Calculated properties

Within rVV10, AlCrS₃ [Cmc2₁] is found to have an atomic volume of 20 Å3/atom.
In experiments on unstrained PtMnF6 (R-3), the volume is 13.30 Å³/atom (diffraction). Within DFT-HSE06, PtMnF₆ [R3̄] (+3% axial strain in the [112̄0] direction) is found to have an atomic volume of 15 Å3/atom.
AgLaSi₂ [Cmcm] was studied in DFT-r2SCAN, where its atomic volume equals 20 Å3/atom.
Within PET-OMat-S (machine-learned potential), GaAlBAs3 [P3m1] (at 5 GPa) is found to have an atomic volume of 19 Å3/atom.
Cu₂V₂Ti₃Ta [Pmm2] was studied in DFT-PBEsol, where its atomic volume equals 14 Å3/atom.
Pt₅NiTi [P4/mmm] was studied in PET-OMat-S (machine-learned potential), where its atomic volume equals 16 Å3/atom.
Within N12, Al₂GaIn₃Sb₆ [Pmm2] is found to have an atomic volume of 32 Å3/atom.
Within DFT-r2SCAN, InLuB₂O₆ [R3̄] is found to have an atomic volume of 11 Å3/atom.
Within DFT-PBEsol, KVCl6 [F-43m] is found to have an atomic volume of 27 Å3/atom.
Within r2SCAN+D3(BJ), B3 beryllium selenide is found to have an atomic volume of 17 Å3/atom.
Rb2PdSeS [C2/m] was studied in AM05, where its atomic volume equals 28 Å3/atom.
Within DFT-HSE06, SnRhCoMn [Pmmm] (remark: doubtful: it relaxed to a cell whose proportions differ from the given one's by over 8%) is found to have an atomic volume of 15 Å3/atom.
V₂NAs [P6₃/mmc] was studied in DFT-r2SCAN, where its atomic volume equals 12 Å3/atom.
PdCaAs₂O₆ [R3] was studied in DFT-PBEsol, where its atomic volume equals 15 Å3/atom.
As measured, Si (Fd-3m) has a volume of 20.02 Å³/atom (298 K, diffraction). Within GFN1-xTB (tight binding), diamond cubic elemental silicon is found to have an atomic volume of 22 Å3/atom.
Within DFT-r2SCAN, AgBaSi₂P₃ [P2₁/m] is found to have an atomic volume of 23 Å3/atom.
Within DFT-PBEsol, In₂B₂PSb₃ [R3m] is found to have an atomic volume of 23 Å3/atom.
Experiment gives ScB2 (P6/mmm) a volume of 10.08 Å³/atom (diffraction). AlB2-type ScB2 [P6/mmm] was studied in PET-OMAD-S (machine-learned potential), where its atomic volume equals 10 Å3/atom.
SrMgPdGe2 [F222] was studied in HISS, where its atomic volume equals 21 Å3/atom.
AlInCu₂S₂Se₂ [P1] was studied in DFT-r2SCAN, where its atomic volume equals 21 Å3/atom.
As measured, LiGaS2 (Pna21) has a volume of 19.90 Å³/atom (diffraction). Within DFT-PBEsol, lithium gallium disulfide (LiGaS₂) [P4̄m2] is found to have an atomic volume of 19 Å3/atom.
YCuBC [P4/nmm] was studied in DFT-PBEsol, where its atomic volume equals 12 Å3/atom.
AgIrTi₄ [P4/mmm] (under an applied pressure of 2 GPa) was studied in DFT-r2SCAN, where its atomic volume equals 16 Å3/atom.
Within r2SCAN+D3(BJ)-ATM, GaMg₂Zr [I4/mmm] is found to have an atomic volume of 20 Å3/atom.